Experimentally, PdSbSe (P213) has a volume of 21.02 Å³/atom (diffraction). With DFT-PBEsol, we obtain for PdSbSe in P213 a cell volume per atom of 21 A^3/atom. Calculations on Pa2Os in I4/mcm with r2SCAN+rVV10 yield a spectral width of the hyperbolic region of 0.00 eV, a C*_ab of 2, a lightness index L* of 82, a CIE a* of 2, a b* component in CIE L*a*b* color space of 0.0 and a lowest of the three principal plasma energies of 4.29 eV. Calculations on Lu3CuGeSe7 in P63 with derived from AMSET without the carriers' screening of phonons (r2SCAN's bands fitted to HSE06's, with spin-orbit coupling), and from the phonons' Boltzmann equation (r2SCAN+rVV10) yield a figure of merit zT at 900 K and optimal electron doping, with κ_l scaled from its 300 K value of 0.99. Calculations on AlVO3 in R-3 with r2SCAN+U, with HSE06's ε∞ yield a maximum phonon frequency ω_max at Γ (with NAC) of 825 cm^-1 and a refractive index for light polarised along the slowest principal axis of 2.11. Calculations on LiV(HPO4)(PO4) in Pc with Boltzmann equation in r2SCAN+U yield a wave-like tunneling fraction of the lattice thermal conductivity at room temperature from the Boltzmann transport equation with r2SCAN+U of 14.00 %, a ratio of κ_ph along the most conductive direction to that along the least conductive (300 K, Boltzmann equation, r²SCAN+U) of 1.45 and an average frequency-normalised phonon broadening at room temperature from r2SCAN+U Boltzmann transport calculations of 2.40 %. Calculations on Ta2Ni9Cu(100) in C2/m (no spin) with DFT-r2SCAN yield an E_surf of 2.2 J m-2. Calculations on Hf2TlC in P63/mmc with DFT-r2SCAN yield a ΔH_f of -0.7 eV per atom. Calculations on LiSnBr3 in R3c with DFT-r2SCAN yield a calculated density of 4.01 g cm⁻³, an E_compound − E_competing phases of 16 meV atom⁻¹ and an atomisation energy per atom of 2.95 eV per atom.